Calculated properties

* NaGe3P3 in No. 26: BEEF-vdW enthalpy of formation -0.20 eV atom⁻¹
* rock-salt KF: DFT-PBEsol enthalpy of formation -2.72 eV atom⁻¹; vs experiment: formation enthalpy = -563 kJ/mol (standard enthalpy)
* Na2O2 in No. 189: r2SCANh enthalpy of formation -1.19 eV atom⁻¹; vs experiment: formation enthalpy = -513.2 kJ/mol, or -1.33 eV/atom (hexagonal, 298 K)
* CaSnO3 in No. 62: r2SCAN+rVV10 enthalpy of formation -2.58 eV atom⁻¹
* tetragonal CsAuCl3 perovskite in I4/mmm: RPBE enthalpy of formation -1.07 eV atom⁻¹
* hexagonal La2O3 in No. 164: r2SCAN+rVV10 enthalpy of formation -3.74 eV atom⁻¹; vs experiment: formation enthalpy = -447.3 kcal/mol
* BaLa2ZnO5 in No. 140: DFT-HSE06 enthalpy of formation -2.89 eV atom⁻¹
* Ba8Sn4S15 in No. 29: DFT-PBEsol enthalpy of formation -1.51 eV atom⁻¹
* CdSc2S4 thiospinel: HSE06+D3 enthalpy of formation -1.82 eV atom⁻¹
* Ni3TeO6 in R3: r2SCAN+U enthalpy of formation -1.26 eV atom⁻¹; vs experiment: formation enthalpy = -1265 kJ/mol (powder, 298 K, transpiration vapour pressure)
* Hg3AsS4Br in P63mc: DFT-PBE enthalpy of formation -0.21 eV atom⁻¹
* B2 LuIr: DFT-PBE enthalpy of formation -0.88 eV atom⁻¹; vs experiment: formation enthalpy = -171 kJ/mol (298 K, high temperature calorimetry)
* Magnéli phase V5O9: vdW-DF2 enthalpy of formation -2.68 eV atom⁻¹; vs experiment: formation enthalpy = -3380.4 kJ/mol, or -2.5025 eV/atom (298 K)
* orthorhombic perovskite SrPbO3: vdW-DF-cx enthalpy of formation -1.85 eV atom⁻¹; vs experiment: formation enthalpy = -949.4 kJ/mol (powder, 298.15 K, isoperibol solution calorimetry in 6M HCl)
* cubic CaZrO3 in Pm-3m: DFT-HSE06 enthalpy of formation -3.24 eV atom⁻¹; vs experiment: CaZrO3 (Pnma): formation enthalpy = -1765.2 kJ/mol (298 K)
* orthorhombic FeSi2: vdW-DF-cx enthalpy of formation -0.49 eV atom⁻¹; vs experiment: formation enthalpy = -19.4 kcal/mol (β-lebeauite, 298 K)
* Zn2MoO4(SeO3) in No. 4: DFT-PBE enthalpy of formation -1.49 eV atom⁻¹
* Cr2SiO4 in No. 70: LAK enthalpy of formation -2.42 eV atom⁻¹
* tellurobismuthite (Bi2Te3): B3LYP (remark: it relaxed far from the starting structure) enthalpy of formation -0.22 eV atom⁻¹; vs experiment: formation enthalpy = -77.4 kJ/mol (298 K)
* CsGdCdSe3 in No. 63: DFT (LDA) enthalpy of formation -1.38 eV atom⁻¹
* Cu2MnAl Heusler alloy in Fm-3m: vdW-DF3-opt2 enthalpy of formation -0.11 eV atom⁻¹
* Ag4V2O7 in No. 61: B3LYP (remark: it relaxed far from the starting structure) enthalpy of formation -1.56 eV atom⁻¹
* pyrite-type RuS2 in Pa-3: vdW-DF-cx enthalpy of formation -0.69 eV atom⁻¹; vs experiment: formation enthalpy = -48.1 kcal/mol (298 K)
* CaZn2P2 in No. 164: vdW-DF2 enthalpy of formation -0.74 eV atom⁻¹
* tetragonal CsPb2Br5 in No. 140: HSEsol enthalpy of formation -1.26 eV atom⁻¹
* AgBiP2Se6 in R-3: PBE+D3 enthalpy of formation -0.17 eV atom⁻¹
* B20 FeGe: RPBE enthalpy of formation -0.04 eV atom⁻¹
* kagome-staircase Ni3V2O8: vdW-DF-cx enthalpy of formation -1.67 eV atom⁻¹
* fluorite CaF2, structure relaxed at the r²SCAN level: RPA enthalpy of formation -4.19 eV atom⁻¹; vs experiment: formation enthalpy = -1228 kJ/mol (298 K)
* B2 ScRh in No. 221: B3LYP enthalpy of formation -1.33 eV atom⁻¹; vs experiment: formation enthalpy = -189 kJ/mol
* TlTaS3 in No. 62: r2SCAN+D3 enthalpy of formation -0.96 eV atom⁻¹
* Ca2AlNbO6 in No. 14: HSE06+D3 enthalpy of formation -3.20 eV atom⁻¹